When the Ca5Al9(0001) surface in R-3m is calculated with r²SCAN, the work function is 2.9 eV. We ran r²SCAN on Y3Fe2Si3 in Cmcm and found that its bulk modulus is 93 GPa. When Rb2TeSe2 in Cmc21 is calculated with r²SCAN+rVV10, the volume is 35 Å³/atom. We ran r²SCAN on Ba2SeO5 in Fmm2 and found that its calculated least direct gap is 3.12 eV. We ran r²SCAN+rVV10 on zinc-blende gallium bismide in F-43m and found that its formation energy is 0.0 eV/atom. We ran r²SCAN+U on Cr-jarosite KCr3(SO4)2(OH)6 and found that its bulk modulus is 58 GPa. We ran the RPA on the spins' coupling (on r²SCAN+U's orbitals) on BaVSi2O7 in I4/m (remark: too small to rank the orders) and found that its lead of parallel spins by the RPA is -1 meV per magnetic atom. We ran HSE06 on Mg2ScSbO6 in R3 and found that its calculated least direct gap is 5.90 eV, its density is 4.73 g/cm³ and its energy above competing phases is -5 meV/atom. When the CaNi2Ge2(001) surface in I4/mmm (ISPIN = 1) is calculated with PBEsol, the surface energy is 1.2 J/m2. We ran HSE06 on hexagonal gadolinium indate and found that its calculated band gap is 3.4 eV. We ran r²SCAN on the TiFePt2(212) surface in P4/mmm and found that its work function is 4.5 eV. When SrBe2P2 in I4/mmm is calculated with LAK, the volume is 17 Å³/atom. When the (112) surface of LaPdPtGa2 in P4/nmm is calculated with r²SCAN, the work function is 3.8 eV. When Sr2Co4GaSi3 in P4mm (element: H) is calculated with PBEsol, the mean binding energy of H in the voids is 0.18 eV, the swelling on filling with H is 1.1 % and the H atoms taken up per formula unit is 2. Measurements on Pt2Si (I4/mmm) find a work function of 5.6 eV (approximate mid-value of reported values). We ran r²SCAN on the tetragonal diplatinum silicide(112) surface and found that its work function is 5.2 eV. When CaBi2O4 in C2/m is calculated with r²SCAN+rVV10, the volume is 17 Å³/atom. Experiment gives SnS (Pnma) a volume of 24.31 Å³/atom (diffraction). When β-stannous sulfide is calculated with r²SCAN+rVV10, the volume is 24 Å³/atom. We ran r²SCAN+rVV10 on NiSe in R3m (remark: the magnetic order is undecided) and found that its magnetic moment is 0.0 μB/atom. When Sc2CSb in P63/mmc is calculated with r²SCAN+rVV10, the density is 5.20 g/cm³, the energy above competing phases is -4 meV/atom, the cohesive energy is 5.62 eV/atom and the states at Fermi level is 0.26 per eV per atom. When CaGaN in P4/nmm is calculated with r²SCAN, the bulk modulus is 84 GPa. When the TaCu3(311) surface in Fm-3m is calculated with r²SCAN, the surface energy is 2.4 J/m2. In experiments on Pb3O4 (red lead, P42/mbc), the band gap is 2.25 eV. We ran HSE06 on Pb3O4 (trilead tetraoxide) in Pbam and found that its calculated band gap is 1.9 eV. We ran r²SCAN on MnCoGa in I4mm (transition: Curie) and found that its energy of disordered spins above the order is 204 meV per spin, its share of their size that disordered spins keep is 95 % and its change of pressure as the spins disorder is 0.7 GPa. When Zr2Nb2C3 in R-3m is calculated with r²SCAN, the density is 7.08 g/cm³, the energy above competing phases is 19 meV/atom, the cohesive energy is 7.54 eV/atom and the states at Fermi level is 0.24 per eV per atom.